Calculated properties

| Crystal | Symmetry | System | Functional | Remark | Result | experiment |
|---|---|---|---|---|---|---|
| LuInS<sub>3</sub> | Cmc2<sub>1</sub> | - | rev-vdW-DF2 | - | calculated smallest direct gap 1.708 eV | - |
| Ba<sub>3</sub>CaHf<sub>2</sub>O<sub>8</sub> | P-3m1 | - | evGW0@r2SCAN | - | calculated smallest direct gap 5.649 eV | - |
| MgZn<sub>3</sub>Te<sub>4</sub> | P-43m | - | GW (G0W0 from HSE06) | - | calculated smallest direct gap 2.777 eV | MgZn3Te4 (alloy, F-43m): band gap 2.4 eV (UV-vis-NIR transmittance) |
| silicon(IV) selenide (SiSe<sub>2</sub>) | Ibam | - | DSH | - | calculated smallest direct gap 3.817 eV; median energy of the optical transitions 8.230 eV | - |
| trilithium tantalate (Li<sub>3</sub>TaO<sub>4</sub>) | Pmn2<sub>1</sub> | at a pressure of 2.5 GPa | DD-r2SCANH | - | calculated smallest direct gap 7.101 eV | Li3TaO4 (alloy, Fm-3m) at ambient pressure: smallest direct gap 4.95 eV (diffuse reflectance) |
| PbFCl | - | two-dimensional (2D) nanosheet | GLLB-SC | - | calculated smallest direct gap 6.556 eV | - |
| CsPdC<sub>2</sub>N<sub>2</sub>Br | I4/mmm | - | r2SCAN0 | - | calculated smallest direct gap 3.940 eV | - |
| stannic oxide (SnO<sub>2</sub>) | I4/m | - | SCAN+rVV10 | - | calculated smallest direct gap 2.652 eV | SnO2 (rutile, P42/mnm): band gap 3.5 eV |
| ZnSc<sub>2</sub>SnN<sub>4</sub> | Pm | in the unit cell of ZnGa<sub>2</sub>SnN<sub>4</sub> | HSEsol | - | calculated smallest direct gap 2.507 eV | - |
| Ge<sub>2</sub>SeTe | Pmn2<sub>1</sub> | +2.4% (010) biaxial strain, out-of-plane dimension fixed | GLLB-SC | - | calculated smallest direct gap 1.252 eV | - |
| Cd6S2SeTe3 | Cm | +1% biaxial strain in the (001) plane | HSEsol | - | calculated smallest direct gap 1.137 eV | - |
| AgH<sub>4</sub>C<sub>2</sub>N<sub>3</sub>O<sub>2</sub> | P2<sub>1</sub>/c | - | GW (G0W0 from PBEsol) | - | calculated smallest direct gap 4.225 eV | - |
| K<sub>4</sub>Cd<sub>4</sub>As<sub>2</sub>BiSb | I4mm | in the unit cell of K<sub>4</sub>Mg<sub>4</sub>As<sub>2</sub>BiSb | r2SCANh | - | calculated smallest direct gap 0.852 eV | - |
| LaBi<sub>4</sub>ScO<sub>9</sub> | Cm | in the unit cell of LaY<sub>4</sub>ScO<sub>9</sub> | hybrid DFT (HSE06) | - | calculated smallest direct gap 2.873 eV | - |
| K2LiGaF6 | Fm-3m | at 2.5 GPa | hybrid DFT (HSE06) | - | calculated smallest direct gap 9.075 eV | - |
| TiRuAl<sub>2</sub> | F-43m | (111) in-plane biaxial strain of +1.5% | hybrid DFT (HSE06) | - | calculated smallest direct gap 0.819 eV; hole mass (harmonic mean over directions) 0.517 m_e; energy relative to the unstrained cell 6.947 meV/atom; mean in-plane stress, positive in tension 5.588 GPa | - |
| K<sub>4</sub>SnPb<sub>3</sub>Br<sub>12</sub> | I4/m | - | hybrid DFT (HSE06) | - | calculated smallest direct gap 2.235 eV | - |
| Ga<sub>2</sub>Al<sub>4</sub>P<sub>3</sub>Sb<sub>3</sub> | P-4m2 | (001) in-plane biaxial strain of -2.4% | TASK | - | calculated smallest direct gap 1.392 eV | - |
| BaCuAs | I4<sub>1</sub>md | - | hybrid DFT (HSE06) | doubtful | calculated smallest direct gap 0.800 eV | - |
| Li10SiP2Se12 | P42mc | - | DFT-LDA | - | calculated smallest direct gap 1.476 eV | - |
| chalcopyrite silver indium ditelluride | - | - | r2SCAN+D3(BJ)-ATM | - | calculated smallest direct gap 0.583 eV | smallest direct gap 1.12 eV (300 K, absorption) |
| Ga<sub>2</sub>TeSe | Ima2 | (001) in-plane biaxial strain of +3% | GW (G0W0 from HSE06) | - | calculated smallest direct gap 0.844 eV | GaTe0.5Se0.5 (alloy, monoclinic, C2/m): band gap 1.8 eV (nanostructure, photoluminescence) |
| Sr<sub>2</sub>Cu<sub>2</sub>CdO<sub>2</sub>Se<sub>2</sub> | I4/mmm | - | GAM | - | calculated smallest direct gap 0.527 eV | - |
| CCl<sub>3</sub>F<sub>3</sub>Sn | C2/m | - | B3PW91 | - | calculated smallest direct gap 5.585 eV | - |
| Ag2CdSiS3Te | Cm | - | HSE03 | - | calculated smallest direct gap 1.553 eV; hole mass (harmonic mean over directions) 0.790 m_e | - |
| InGaPAs | Pmm2 | (001) in-plane biaxial strain of -0.8% | M08-SO | - | calculated smallest direct gap 2.748 eV | - |
| GaAl<sub>4</sub>P<sub>4</sub>As | R3m | - | TM | - | calculated smallest direct gap 2.107 eV | - |
| MgC2 | I4/mmm | - | WC | - | calculated smallest direct gap 3.165 eV | - |
| GaAl<sub>3</sub>P<sub>4</sub> | Pmm2 | (100) in-plane biaxial strain of +1.5% | DFT (PBEsol) | - | calculated smallest direct gap 1.377 eV | - |
| Cs<sub>2</sub>WO<sub>3</sub> | P-62c | - | DFT (r2SCAN) | - | calculated smallest direct gap 2.713 eV | - |
| Ba<sub>2</sub>CdO<sub>3</sub> | I4/mmm | - | DFT (PBEsol) | - | calculated smallest direct gap 2.034 eV | - |
| niobium(V) iodide (NbI<sub>5</sub>) | P-1 | at a pressure of 4 GPa | HSE12 | - | calculated smallest direct gap 1.236 eV | - |